Simulation summary

* Cu₃AsS₄ in No. 215, +2% uniaxial strain along [110], other dimensions held: HSE06 (remark: doubtful) computed Eg (direct) 0.815 eV [observed: unstrained Cu3AsS4 (Pmn21): smallest direct gap = 1.44 eV (optical and photocurrent spectra)]
* Ga₃InN₄ in No. 6: revPBE0 computed Eg (direct) 2.946 eV [observed: In0.25Ga0.75N (alloy, wurtzite, P63mc): band gap = 2.71 eV (film, spectroscopic ellipsometry)]